Calculated properties

We ran WC on ZrTi$_{2}$C (#65) (remark: doubtful: it includes the strain energy of another functional's geometry) and found that its ΔH$_{f}$ is -0.45 eV/atom.
We ran DFT-PBEsol on V$_{2}$CuGe (#40) and found that its cell volume per atom is 13.1 Å³/atom.
We ran DFT (LDA) on Fe3Al (Fm-3m) (+1% biaxial strain in the (111) plane) and found that its orbital magnetic moment of the most magnetic element is 0.039 μB, its E(ε) − E(0) is -0.491 meV/atom and its mean in-plane normal stress in the tension-positive convention is 1.288 GPa.
We ran SevenNet-l3i5 (machine-learned potential) on Sr$_{3}$Ta$_{2}$TiO$_{9}$ (#164) (remark: without LO-TO splitting) and found that its maximum zone-center phonon frequency (no LO-TO splitting) is 704 cm-1.
We ran PBEsol+D3(BJ) on InBi (P4/nmm) (+3% biaxial strain in the (100) plane) and found that its DOS near E$_{F}$ (about ±0.2 eV) is 0.279 states/eV per atom.
We ran DFT-PBEsol on CsMnFeCl$_{6}$ (#163) (remark: not the ground state) and found that its magnetic moment per atom is 1.03 μB per atom.
In experiments on Ba2YNbO6 (Fm-3m), the band gap is 3.8 eV (powder, diffuse reflectance). When double perovskite barium yttrium niobate is calculated with GW (G₀W₀@PBEsol), the calculated E$_{g}$ is 4.53 eV.
We ran DFT (LDA) on TaRu$_{4}$Au (#216) and found that its cell volume per atom is 14.8 Å³/atom.
When Al$_{5}$N$_{3}$O$_{3}$ (#25) is calculated with DFT (r2SCAN), the cell volume per atom is 11.3 Å³/atom.
We ran DFT (r2SCAN) on SrMg4O5 (C2/m) (+4.5% biaxial strain in the (001) plane) and found that its a-axis lattice constant is 10.57 Å, its b is 3.193 Å, its length of lattice vector c is 7.827 Å, its density is 3.827 g cm⁻³, its mean NN distance is 2.089 Å and its shortest Sr–X distance (X in the first shell) is 2.413 Å.
We ran DFT (r2SCAN) on CsK$_{2}$InBr$_{4}$ (#139) (P = 1 GPa) and found that its cell volume per atom is 37.7 Å³/atom.
When LiAg$_{2}$MoO$_{3}$F$_{3}$ (#146) (at the lattice parameters of Na$_{2}$LiMoO$_{3}$F$_{3}$) is calculated with hybrid DFT (HSE06), the calculated E$_{g}$ is 3.49 eV.
We ran PET-OMat-S (machine-learned potential) on Nb$_{2}$TiVO$_{8}$ (#65) (remark: without LO-TO splitting) and found that its maximum zone-center phonon frequency (no LO-TO splitting) is 694 cm-1.
When NaLiSc$_{2}$S$_{4}$ (#156) (P = 16 GPa) is calculated with hybrid DFT (HSE06), the calculated minimum vertical band gap is 3.226 eV.
When SnZnTe$_{2}$ (#186) is calculated with GW (G₀W₀@r2SCAN), the calculated E$_{g}$ is 0.66 eV.
When MnCo2Sn (Fm-3m) (+1.5% biaxial strain in the (111) plane) is calculated with MACE-MPA-0 (machine-learned potential), the E(ε) − E(0) is 6.654 meV/atom and the mean in-plane normal stress in the tension-positive convention is 5.154 GPa.